DFT results

We ran DFT-r2SCAN on Sb4S2SeTe3 (Imm2, orthorhombic) and found that its a-axis length is 4.213 Å, its unit cell dimension b is 5.995 Å, its lattice parameter c is 23.20 Å, its density ρ is 5.740 g/cm^3 and its avg. NN distance rNN is 2.846 Å.
We ran DFT-r2SCAN on Mg8Cu5AuGe2 (C2/m, monoclinic) and found that its a-axis length is 15.08 Å, its unit cell dimension b is 4.484 Å, its lattice parameter c is 7.780 Å, its density ρ is 5.468 g/cm^3, its avg. NN distance rNN is 2.706 Å and its conventional unit cell angle β is 99.58 °.
When Ta3Mo4 (I4/mmm, tetragonal) is calculated with DFT-r2SCAN, the a-axis length is 3.206 Å, the lattice parameter c is 22.54 Å, the density ρ is 13.29 g/cm^3, the avg. NN distance rNN is 2.756 Å and the minimum nearest-neighbour distance for Mo is 2.718 Å.
When Cr3Ge (Pm-3n) (-1.5% biaxial strain in the (111) plane) is calculated with DFT-r2SCAN, the a-axis length is 4.512 Å, the density ρ is 8.272 g/cm^3, the avg. NN distance rNN is 2.319 Å, the minimum first-shell coordination distance d_min of Ge is 2.507 Å, the longest Ge bond length in the first coordination shell is 2.537 Å and the ε⊥ (normal to the (111) plane) is 1.159 %. As measured, unstrained Cr3Ge (A15, Pm-3n) has a = 4.63 Å. As measured, unstrained Cr3Ge (cubic, Pm-3n) has a density of 7.68 g/cm³ (theoretical).
We ran DFT-PBEsol on Tl4MnHfF12 (R-3m) (at 6 GPa) and found that its a-axis length is 5.723 Å, its lattice parameter c is 27.90 Å, its density ρ is 8.049 g/cm^3, its avg. NN distance rNN is 2.107 Å and its average nearest-neighbor distance at the 6-coordinate Hf site is 1.997 Å.
When NiAgAl2 (Fm-3m, cubic) is calculated with DFT-r2SCAN, the a-axis length is 6.048 Å, the density ρ is 6.620 g/cm^3 and the avg. NN distance rNN is 2.619 Å.
When Ag2CdGeS4 (Pmn2_1, orthorhombic) is calculated with DFT-r2SCAN, the a-axis length is 7.792 Å, the unit cell dimension b is 7.088 Å, the lattice parameter c is 6.656 Å, the density ρ is 4.779 g/cm^3 and the avg. NN distance rNN is 2.339 Å. In experiments on it, the density is 4.8334 g/cm³ (orthorhombic, Pmn2_1, X-ray density).
We ran DFT-r2SCAN on BaCaMg4As4 (Cmmm) and found that its a-axis length is 6.026 Å, its unit cell dimension b is 13.56 Å, its lattice parameter c is 6.017 Å, its density ρ is 3.878 g/cm^3 and its avg. NN distance rNN is 2.825 Å.
When InGaPAs (Pmm2, orthorhombic) (biaxially strained by -1.6% in the (001) plane) is calculated with DFT-HSE06, the a-axis length is 4.009 Å, the unit cell dimension b is 4.017 Å, the lattice parameter c is 17.72 Å, the density ρ is 5.069 g/cm^3, the avg. NN distance rNN is 2.454 Å and the minimum first-shell coordination distance d_min of In is 2.531 Å.
We ran DFT-HSE06 on KRb3Li4Te4 (I4mm, tetragonal) (biaxially strained by -0.5% in the (001) plane) and found that its a-axis length is 6.918 Å, its lattice parameter c is 15.89 Å, its density ρ is 3.639 g/cm^3, its avg. NN distance rNN is 3.114 Å, its minimum first-shell coordination distance d_min of Rb is 3.633 Å and its longest Rb bond length in the first coordination shell is 3.787 Å.
When In3AlGaP2As3 (Pm, monoclinic) is calculated with DFT-HSE06, the a-axis length is 7.157 Å, the unit cell dimension b is 4.133 Å, the lattice parameter c is 17.11 Å, the density ρ is 4.822 g/cm^3, the avg. NN distance rNN is 2.498 Å and the conventional unit cell angle β is 98.01 °.
When CeRu2CP (Cmcm) (+2.25% biaxial strain in the (001) plane) is calculated with DFT-r2SCAN, the a-axis length is 3.948 Å, the unit cell dimension b is 11.28 Å, the lattice parameter c is 6.909 Å, the density ρ is 8.316 g/cm^3, the avg. NN distance rNN is 2.153 Å and the minimum first-shell coordination distance d_min of Ce is 2.685 Å. Experiment gives CeRu2CP (Cmcm) a = 3.89 Å (on the paper's own axes).
We ran DFT-HSE06 on Li2InGaSe2Te2 (C2, monoclinic) and found that its a-axis length is 8.736 Å, its unit cell dimension b is 11.75 Å, its lattice parameter c is 6.077 Å, its density ρ is 4.535 g/cm^3 and its avg. NN distance rNN is 2.542 Å.
When VPt3 (P6_3/mmc, hexagonal) (ferromagnetic (0001) planes stacked antiferromagnetically) is calculated with DFT-r2SCAN, the a-axis length is 5.497 Å, the lattice parameter c is 4.508 Å, the density ρ is 17.91 g/cm^3 and the avg. NN distance rNN is 2.716 Å.
We ran DFT-PBEsol on Sr3Cu2Zn2Sb4 (P-3m1) and found that its a-axis length is 4.481 Å, its lattice parameter c is 16.32 Å, its density ρ is 5.899 g/cm^3 and its avg. NN distance rNN is 2.824 Å.
When Fe2CoPt2Ni3 (Pmmm, orthorhombic) (uniaxial strain ε = -2.25% along [100]) is calculated with DFT-PBEsol, the a-axis length is 3.521 Å, the unit cell dimension b is 3.692 Å, the lattice parameter c is 7.299 Å, the density ρ is 12.90 g/cm^3, the avg. NN distance rNN is 2.533 Å and the minimum first-shell coordination distance d_min of Pt is 2.534 Å.